crystal; space group; case; functional; result; observed
TaNb7Mn16Sn8; Pmm2; (012)-oriented surface; r2SCAN; γ_surf 1.3 J/m²; -
NbGa3B2; P3m1; -; r2SCAN; "theoretical density 6.61 g/cm3; energy above the convex hull of competing phases 81 meV per atom; cohesive energy 4.85 eV atom⁻¹; density of states at the Fermi energy 0.33 per eV per atom"; -
BaSr3Si2; Pmn2_1; -; SCAN; theoretical density 3.69 g/cm3; -
KSbS2; C2/c; -; r2SCAN+rVV10; "reaction energy for loss of solid sulfur 0.74 eV per S atom; first-step mass loss due to S release 14.3 %"; -
MnBeSi; Cmcm; non-spin-polarized; r2SCAN; "theoretical density 5.14 g/cm3; cohesive energy 3.97 eV atom⁻¹; density of states at the Fermi energy 0.302 per eV per atom"; -
MgCo; P4/nmm; -; r2SCAN; volume per atom 15 A^3/atom; MgCo (Fd-3m): volume 15.57 Å³/atom (diffraction)
Zn2AuSbO6; Pmna; -; r2SCAN+rVV10; formation enthalpy -1.2 eV atom⁻¹; -
Sc9Ti13N26; C2/m; -; r2SCAN; volume per atom 11 A^3/atom; -
SrNiO2; Pmmn; -; r2SCAN+U; volume per atom 13 A^3/atom; SrNiO2 (Cmcm): volume 14.34 Å³/atom (diffraction)
CsSbTe2; R-3m; -; r2SCAN+rVV10; magnetic moment per atom 0.0 μB/atom; -
NiPd3Cu2; P4/mmm; u: 7.1, double counting: fixed, bands: r2scan, kelvin: 600; r2SCAN+DMFT at 600 K with U = 7.1 eV and a fixed double counting; magnetic-ion share of the DMFT DOS at the gap edge where that share is smaller (0 if gapless or if a wide band sets the gap) 0.00 %; -
MgPdV2O6; P1; -; r2SCAN+U; "theoretical density 4.67 g/cm3; energy above the convex hull of competing phases 103 meV per atom; density of states at the Fermi energy 0.07 per eV per atom"; -
TlBiHg4S4; F-43m; -; r2SCAN+rVV10; formation enthalpy 0.0 eV atom⁻¹; -
UTi; Pmma; (106)-oriented surface; PBEsol; γ_surf 2.3 J/m²; -
CaAl2S4; P2/c; -; r2SCAN; theoretical lowest direct bandgap 3.08 eV; CaAl2S4 (Fddd): band gap 4.83 eV (single crystal, 13 K, optical absorption)
Zr4CoPd4Sn4; P-43m; -; r2SCAN; "highest magnetic moment on any atom 1.82 μ_B; magnetic polarization J 0.00 T; magnitude of the spin polarization at the Fermi level 0.00 %; energy gain of the FM state over the most stable alternative spin configuration -10 meV per magnetic atom"; -